| Crystal | Space group | System | Method | Remark | Result | experiment |
|---|---|---|---|---|---|---|
| orthorhombic Ge3 Si1 Sn2 | Imm2 | - | RPBE | - | density of states within about 0.2 eV of the Fermi energy 0.041 states/eV per atom | - |
| rhombohedral Mn1 Te2 Zn1 | R3m | - | LDA | not the ground state | E_form -0.14 eV per atom | - |
| trigonal Ge1 O8 Ti3 | P312 | - | r²SCAN | doubtful: the cells may differ in a second way, such as a distortion that only some of them made, so their differences needn't come from the stated change | directional harmonic mean hole mass ⟨1/mh*⟩⁻¹ 2.452 m₀ | - |
| orthorhombic Li4 O1 S3 Sn1 | Cmc21 | - | GGA-PBE | - | CBM effective mass 0.53 m₀ | - |
| matlockite-type BaFCl | - | - | PBE+D3(BJ) | - | cell volume per atom 23.5 Å³/atom | volume = 23.25 Å³/atom (diffraction) |
| HfTiTe6 | - | sheet | GGA-PBEsol | - | mean nearest-neighbour (NN) spacing 2.849 Å; out-of-plane distance between the outermost atoms 6.543 Å; lattice parameter a 3.763 Å; cell length b 5.870 Å; average first-shell bond length around the Te site 2.951 Å | - |
| rhombohedral Ta3 W4 | R3 | - | EAM (force field) | - | C44 102.5 GPa; Poisson's ratio (Hill) 0.309; speed of sound (longitudinal, polycrystalline) 4.707 km s⁻¹; polycrystalline transverse sound velocity 2.473 km s⁻¹; θD from the mean sound velocity 322.4 K | - |
| cubic Ag1 H3 Zn1 | Pm-3m | - | GGA-PBE | - | N(EF) 0.135 states/eV per atom | - |
| trigonal As1 B1 In1 Sb1 | P3m1 | - | PET-OMat-S (machine-learned potential) | without LO-TO splitting | highest phonon wavenumber at q = 0 (without LO–TO splitting) 653 cm⁻¹ | - |
| In1 Te1 | - | 2D slab | PBEsol+D3(BJ)+SOC | - | CBM depth below vacuum 3.77 eV | - |
| stishovite (SiO2) | - | - | GGA-PBEsol | without LO-TO splitting | highest phonon wavenumber at q = 0 (without LO–TO splitting) 926 cm⁻¹ | highest zone-centre phonon = 966.2 cm⁻¹ (Raman) |
| rhombohedral Ge1 Hf2 O8 Zr1 | R3m | - | r2SCAN+D3(BJ)-ATM | doubtful: it includes the strain energy of another functional's geometry | E_form -3.06 eV per atom | - |
| trigonal C1 Si2 | P3m1 | - | GGA-PBEsol | - | computed energy band gap 0.00 eV | - |
| trigonal Ga3 P2 Sb1 | P3m1 | on the lattice of In3P2Sb | GGA-PBEsol | - | computed energy band gap 0.00 eV | Ga3 P2 Sb1 (alloy, F-43m): band gap = 1.7 eV (film, spectroscopic ellipsometry) |
| FePtNi2 | Pmmm | - | GGA-PBEsol | - | density of states within about 0.2 eV of the Fermi energy 1.077 states/eV per atom; mean Fermi velocity ⟨vF⟩ 2.613 10⁵ m/s; degree of spin polarisation around EF -55.23 %; max. atomic spin moment ms 2.819 μ_B; orientationally averaged unscreened plasma frequency 5.409 eV; direction-averaged ρλ 7.637 10⁻¹⁶ Ω m² | - |
| rhombohedral Cu1 Li2 Mn3 O8 | R-3m | - | PBE+U | - | magnetization M 0.72 μ_B/atom | - |